Simulation summary

compound & symmetry & case & theory & remark & calculated band gap [eV] & experiment \\
\hline
ordered Sn$_{0.25}$Si$_{0.75}$ & Pmn2$_{1}$ & +1.8% shear strain between [010] and [100] & LDA & - & 0.21 & - \\
NaO & P-62m & - & HSE06@PBE & - & 3.96 & - \\
ordered GaP$_{0.75}$As$_{0.25}$ & Amm2 & - & PBEsol & - & 1.20 & GaP0.75As0.25 (alloy, F-43m): band gap 2.12 eV (300 K, indirect, single-crystal epitaxial film, optical measurement) \\
Sn$_{2}$InAu$_{9}$ & P2 & - & r2SCAN & - & 0.00 & - \\
NaLaTa2O7 & P4/mmm & - & HSE06@PBE & - & 4.11 & - \\
B1 sodium chloride & - & - & HSE06@PBE & - & 6.47 & band gap 8.97 eV \\
PtNi3Al4 & R3 & on the lattice of PtNi3Si4 & PBEsol & - & 0.00 & - \\
anatase-type zirconia & I4$_{1}$/amd & - & HSE06@PBE & - & 5.83 & ZrO2 (phase not stated): band gap 5.8 eV (gate oxide) \\
ordered Zr$_{0.2}$Ti$_{0.8}$N & Immm & - & WC & - & 0.00 & - \\
SnAlZn$_{3}$Pt$_{3}$ & Amm2 & - & r²SCAN+rVV10 & - & 0.00 & - \\
ordered InSe$_{0.5}$S$_{0.5}$ & - & two-dimensional (2D) nanosheet & PBE+D3 & - & 1.59 & - \\
Al$_{2}$Cd$_{2}$InScO$_{8}$ & Pm & at 3 GPa & rev-vdW-DF2 & - & 1.59 & - \\
Bi$_{2}$Sb$_{4}$Te$_{9}$ & P$\bar{3}$m1 & -1.5% biaxial strain in the (0001) plane & HSE06 & - & 0.56 & - \\
Sb2STe2 & R3m & +1% biaxial strain in the (0001) plane & PBE+D3(BJ) & doubtful: the k-points may have missed a band edge, or a crossing of bands & 0.37 & - \\
W2Se3S & - & sheet, +2% biaxial strain in its plane & GFN1-xTB (tight binding) & - & 1.78 & - \\
SiGe5N8 & Pm & +2.4% uniaxial strain along [010] & HSE06@PBE & - & 3.49 & - \\
MgZnO2 & Cm & Cm order with 56% unlike pairs & PBE0@PBE & - & 4.39 & Mg0.5Zn0.5O (alloy): band gap 4.5 eV (film) \\
Al$_{2}$Sc$_{2}$YN$_{5}$ & R3m & R3m order with 20% unlike pairs & PBEsol & doubtful: the gap is so narrow that the bands may be crossed or inverted & 0.10 & - \\
TiHfSrBaO$_{6}$ & Pmm2 & - & GLLB-SC & - & 4.96 & - \\
AlZr$_{3}$Ta$_{2}$ & R32 & on the lattice of Hf2Zr3Al & PBE & - & 0.00 & - \\
SnSi7C8 & P3m1 & - & PBE & - & 0.62 & - \\
Ga2TeSe & P3m1 & - & r²SCAN+rVV10 & - & 0.52 & GaTe0.5Se0.5 (alloy, monoclinic, C2/m): band gap 1.8 eV (nanostructure, photoluminescence) \\
SnZrSr$_{2}$O$_{6}$ & P4/mmm & - & PBEsol & - & 2.67 & - \\
carbon & Fd$\bar{3}$m & - & HSEsol & - & 5.20 & band gap 5.45 eV (diamond, undoped) \\